Within RPBE, Fe2CoPd in P4/mmm (+1.6% uniaxial strain parallel to [100]) is found to have a density of electronic states g(E) within roughly 0.2 eV on either side of the Fermi level of 0.632 states/eV per atom, an average band velocity magnitude at E_F of 3.637 10⁵ m/s, a spin polarisation of the electronic states near the Fermi level of -57.38 %, a maximum atom-resolved spin moment of 3.020 μ_B, an E_strained − E_unstrained of 1.572 meV per atom and a tension-positive uniaxial stress of 2.346 GPa.
Within r²SCANh, SrTeO3 in P21/m (keeping the BaTeO3 lattice) is found to have a calculated bandgap of 3.49 eV.
Within PET-OMat-S (machine-learned potential), Th3Ge2 in P4/mbm (-2.25% biaxial strain in the (001) plane) is found to have an E_strained − E_unstrained of 12.95 meV per atom and an average in-plane stress (tensile positive) of -3.448 GPa.
Zn5Se2Te3 in Cm was studied in WC, where its calculated bandgap equals 1.11 eV.
Experimentally, unstrained AsI3 (R-3) has a volume of 40.19 Å³/atom (diffraction). AsI3 in R-3 (+2% uniaxial strain parallel to [1-100]) was studied in PET-MAD-S 1.6+D3(BJ) (machine-learned potential), where its V/N equals 38.6 A^3/atom.
AuCu3Sn4 in P2/m (+3% uniaxial strain along [100], other dimensions held) was studied in vdW-DF-cx (remark: doubtful: the k-mesh, or the interpolation on it, may be too coarse), where its density of electronic states g(E) within roughly 0.2 eV on either side of the Fermi level equals 0.346 states/eV per atom.
Ba3Ti2SnO9 in Cmmm (-2.4% uniaxial strain along [100]) was studied in r²SCAN+D3(BJ)-ATM (remark: doubtful), where its hole effective mass m_h* harmonically averaged over directions equals 1.112 m₀.
Mg4STe3 in P-4m2 was studied in HSE06@PBE, where its calculated bandgap equals 2.85 eV.
When AlN (F-43m) is measured, the band gap is 5.4 eV (zincblende, 298 K). AlN in F-43m was studied in HSE, where its calculated bandgap equals 4.57 eV.
HfZrGe2O8 in I-4 ((100) in-plane biaxial strain of +2.25%, no out-of-plane cell relaxation) was studied in GGA-PBEsol, where its E_strained − E_unstrained equals 15.58 meV per atom and its average in-plane stress (tensile positive) equals 10.14 GPa.
Within GGA-PBEsol, Ba2TaSnO6 in P4/mmm is found to have a cell parameter a of 4.148 Å, a cell parameter along the c axis of 8.430 Å, a ρ_calc of 7.672 g cm⁻³, an avg. NN distance r_NN of 2.209 Å, a smallest first-neighbour distance of barium of 2.929 Å and a d_max from Ba to its first coordination shell of 2.985 Å.
Within PBEsol+SOC, hcp Hf in P63/mmc is found to have a density of electronic states g(E) within roughly 0.2 eV on either side of the Fermi level of 0.835 states/eV per atom.
Within DFT-LDA, a sheet of PbO (+1% biaxial strain in its plane) is found to have an electron affinity (EA) of 2.36 eV.
Within r²SCAN, zincblende SiGe is found to have a total energy with respect to the I-4m2 structure of 5.93 meV per atom.
Within PBE+D3(BJ), Al3InP4 in P-43m (-0.5% uniaxial strain parallel to [001]) is found to have a lowest Γ-point phonon frequency excluding acoustic modes (imaginary reported as negative) of 90.20 cm-1.
InAgO in P-42m was studied in r²SCAN, where its V/N equals 20.1 A^3/atom.
Within MACE-MPA-0 (machine-learned potential), RuCo in P3m1 (-1% equibiaxial strain in (0001)) is found to have a V/N of 12.4 A^3/atom.
Within GGA-PBEsol, AlPb2NbO6 in Pmm2 is found to have a hole effective mass m_h* harmonically averaged over directions of 0.459 m₀.
NaCl-type ScBi (ε = +1% along [111], all other strain components zero) was studied in GGA-PBEsol, where its lowest Γ-point phonon frequency excluding acoustic modes (imaginary reported as negative) equals 192.7 cm-1.
MoCr2Ge6 in C222 was studied in r²SCAN (remark: doubtful: it includes the strain energy of another functional's geometry), where its E_f equals 0.17 eV per atom.
CrN in P-6m2 (+1.12% shear deformation between [1-100] and [11-20]) was studied in GGA-PBE, where its avg. NN distance r_NN equals 2.015 Å, its smallest first-neighbour distance of nitrogen equals 2.015 Å and its d_max from N to its first coordination shell equals 2.025 Å.
Within r²SCAN, Ti2N2O in Cc is found to have a cell parameter a of 8.746 Å, a b lattice parameter of 5.141 Å, a cell parameter along the c axis of 5.527 Å, a ρ_calc of 4.431 g cm⁻³, an avg. NN distance r_NN of 1.890 Å and a lattice parameter β (conventional cell) of 122.5 deg.
Experimentally, unstrained SiO2 (phase not stated) has a band gap of 9.0 eV (indirect). Within revPBE+D3(BJ), SiO2 in C2/c (-3% uniaxial strain parallel to [001]) is found to have a calculated bandgap of 6.05 eV.
rorisite (CaFCl) in P4/nmm (+1.2% biaxial strain in the (100) plane) was studied in AM05, where its calculated bandgap equals 5.74 eV.